Calculated properties

Calculations on an ultrathin sheet of BiSb3Se3Te3 in #8 (1 monolayer) with PBE+D3 yield a calculated E_g (direct) of 1.044 eV.
Calculations on Cr substituting for Ni in NiTe2 in Pa-3 (1 in 8) with DFT-PBE (remark: doubtful: the moment doesn't fit the electron count, so bands are partly filled on this k-mesh) yield a net μ_spin per cell of 3.618 μ_B and a maximum site-projected spin moment of 3.283 μ_B.
Calculations on a (0001)-oriented surface of SnMn3 in #194 (8.5 Å slab) with DFT-PBEsol yield a magnetic moment of 1.6 Bohr magnetons per atom.
With HSE06@PBE, we obtain for a sheet of WSSe in P-3m1 (3 layers) (remark: doubtful) an electron affinity (EA) of 4.0 eV.
With HSE06@PBE, we obtain for alpha-SnCsBr3 a calculated E_g of 0.9 eV.
With LAK, we obtain for a sheet of Pb4S3O (remark: doubtful: it includes the strain energy of another functional's geometry) an alloy formation energy referenced to the corresponding PbO and PbS sheets of 113.8 meV atom⁻¹.
Calculations on a (001)-oriented surface of AgP2 in #14 (14.2 Å slab) with DFT-PBEsol yield an electron affinity (EA) of 5.0 eV.
With DFT-PBE, we obtain for a (010)-oriented surface of NiPtGeSi in #26 (5.9 Å slab) a WF of 4.7 eV.
With DFT (r2SCAN), we obtain for a (010)-oriented surface of ZnPbO2 in #11 (5.5 Å slab) an electron affinity (EA) of 2.4 eV.
Calculations on a v_P× center in AlInPSb in #160 (simulation box of 28 atoms) with DFT (r2SCAN) yield an average nearest-neighbor outward relaxation at the defect site of -0.260 Å and a largest displacement of a host atom of 0.555 Å.
With DFT-PBE, we obtain for a v_N× center (next to 6 Ti) in Ti2Hf2CN3 in #166 (pure-element reservoirs, 32-atom supercell) an E_form of 2.6 eV.
In experiments on SnZnP2 (I-42d), the ionisation energy is 5.2 eV. With HSE06@PBE, we obtain for a (110)-oriented surface of ordered chalcopyrite SnZnP2 (6.0 Å slab) an ionization energy of 5.6 eV.
With DFT-PBEsol, we obtain for a v_Si× center (next to 2 Mo, 5 Si and 3 W) in Mo2WSi6 in #21 (pure-element reservoirs, 36-atom supercell) an E_form of 1.6 eV.
With hybrid DFT (HSE06), we obtain for Ge2TeSe in #160 a calculated E_g (direct) of 0.673 eV.
With DFT (r2SCAN), we obtain for a v_Ge× center (next to 1 Ge and 3 Si) in Ge3Si5 in #8 (Ge-rich case, periodic cell with 32 atoms) (remark: doubtful: it includes the strain energy of another functional's geometry) an E_form of 3.2 eV.
Calculations on a (001)-oriented surface of Zr2N in #136 (8.2 Å slab) with vdW-DF-cx yield a WF of 3.2 eV.